Compound	Space group	Case	Theory	Remark	Result	lab value
MgYSn2	I-42m	neutral Mg vacancy, 32-atom cell	DFT-LDA	-	density of states within about 0.4 eV of the Fermi level 0.369 states/eV per atom	-
Ti6InBi	Pm-3	neutral Bi-on-Ti antisite, 32-atom cell, from the pure elements	SevenNet-l3i5 (machine-learned potential)	-	formation energy 1.2 eV	-
Cd₃Pb₄SeTe₆	No. 2	substitutional Ga on the Cd site (site 2 of 2), 1 in every 6 substituted	DFT (r2SCAN)	-	substitution energy 0.8 eV	-
CoH₆KRb₂	No. 225	neutral interstitial H, 40-atom cell, chemical potentials of the pure elements	hybrid DFT (HSE06)	doubtful: it includes the strain energy of another functional's geometry	formation energy 2.1 eV	-
Li4SeO5	C2/c	(001) surface, 7.8 Å film	HSE12s	doubtful: it includes the strain energy of another functional's geometry	surface energy 0.6 J/m2	-
AlGaIn₂N₂P₂	No. 6	-	DFT-LDA	-	calculated band gap 0.0 eV	-
Ba₂F₆Ni	-	(0001)-oriented film, ~9 Å thick, indexed on the ordered crystal's axes	DFT (PBEsol)	-	lattice constant a 5.692 Å; mean distance to the nearest neighbour 2.147 Å	-
(001) GeNiRuSi surface	No. 4	9.3 Å thick layer	DFT (PBEsol)	-	surface energy 2.0 J/m2	-
CHf₂N	No. 141	-	r2SCAN+D3(BJ)-ATM	-	formation energy -1.6 eV/atom	-
rock-salt YN	Fm-3m	Re substituting for Y, 1 in 16	DFT (r2SCAN)	-	lattice constant a 4.846 Å; mean distance from the doped site to its 6 nearest neighbours 2.302 Å; change in volume per atom -3.017 %	-
(010) AuCu₄ surface	No. 71	7.1 Å thick layer	PET-OMat-S (machine-learned potential)	-	surface energy 1.4 J/m2	Cu0.8Au0.2 (alloy): mean surface energy = 1.16 J/m² (1123 K)
Al₃GaHf₈S₂	No. 1	-	PET-OMAD-S (machine-learned potential)	doubtful: it relaxed to a cell whose proportions differ from the given one's by over 8%	volume 19 Å³/atom	-
(001) perovskite O₃VY surface	No. 62	7.8 Å thick layer	hybrid DFT (HSE06)	doubtful	calculated band gap 2.2 eV	O3VY (Pnma): optical gap = 1.6 eV (at a low temperature, by spectroscopic ellipsometry, on a single crystal)
Cr8N	P42/mnm	(100) surface, 12.4 Å film	DFT (PBEsol)	-	work function 5.0 eV	-
fluorite O₂Pu	-	-	DFT (PBEsol)	-	lattice constant a 5.315 Å	a = 5.396 Å (cubic)
(110) AuFe₂Pd₃ surface	No. 123	3.9 Å thick layer	DFT (r2SCAN)	-	work function 4.8 eV	-
(010) IrPdSi₂ surface	No. 26	12.1 Å thick layer	optB88-vdW	doubtful: it includes the strain energy of another functional's geometry	surface energy 2.0 J/m2	-
SnV	-	(101̄1)-oriented film, thickness ~8 Å, Pb replacing the outermost Sn atoms	DFT (PBEsol)	-	work function 4.4 eV	-
Ni₅Sc	No. 191	substitutional Al on the Ni site (6-fold site), dopant: Al, 10%	DFT (PBEsol)	doubtful: two programs disagree under PBEsol	net spin moment of the cell 0.003 μB	-
AlRu₃Ta₄	No. 123	-	PET-OMAD-S (machine-learned potential)	-	lowest optical phonon at the zone centre (negative if imaginary) 55.28 cm⁻¹	-
As₂Ge₂HfZr	No. 99	substitutional Si on the As site (5-fold site), 1 in every 8 substituted	hybrid DFT (HSE06)	-	substitution energy 1.5 eV	-
CdP₂Si	No. 122	substitutional Se on the Cd site, 1 in every 10 substituted	DFT (PBEsol)	-	substitution energy 1.9 eV	-
B₄GaP₄Sb	No. 82	neutral P monovacancy, supercell size: 30 atoms	r2SCAN+D4	-	net spin moment of the cell 0.926 μB; largest spin moment on one atom 0.290 μB	-
(112̄0) CrLiSe₂ surface	No. 164	10.9 Å thick layer	SevenNet-0 (machine-learned potential)	-	surface energy 0.6 J/m2	-
CsLi₃Nb₃S₁₂Ta	No. 148	-	MACE-MPA-0 (machine-learned potential)	-	elastic Debye temperature 319.2 K	-
TiTaCu	P4/nmm	-	EAM (force field)	-	shear modulus (Hill average) 39.95 GPa; Young's modulus (Hill average) 106.5 GPa; elastic constant C11 119.6 GPa; elastic constant C12 93.71 GPa; elastic constant C13 97.28 GPa; elastic constant C33 152.5 GPa	-
AsLaZr	No. 129	-	PET-MAD-S 1.6 (machine-learned potential)	-	bulk modulus 63 GPa	-
N₆Ti₄VZr	No. 1	neutral Ti monovacancy (site 4 of 4), 36-atom cell, chemical potentials of the pure elements	rev-vdW-DF2	doubtful: it includes the strain energy of another functional's geometry	formation energy 2.8 eV	-
(010) BrILi₂ surface	No. 8	10.8 Å thick layer	HISS	-	electron affinity 1.8 eV	-
(100) Mo₃Ta₄W₄ surface	No. 12	14.3 Å thick layer	MACE-MPA-0 (machine-learned potential)	-	surface energy 3.2 J/m2	-
Ga₃Ti₅	No. 15	neutral Ga monovacancy (next to 2 Ga and 8 Ti), 32-atom host supercell, Ga-rich regime	vdW-DF-C09	doubtful: it includes the strain energy of another functional's geometry	formation energy 3.0 eV	-
Se₂Te₄Zr₃	No. 164	neutral Zr monovacancy (next to 6 Te), 36-atom cell, chemical potentials of the pure elements	rVV10	-	formation energy 4.3 eV	-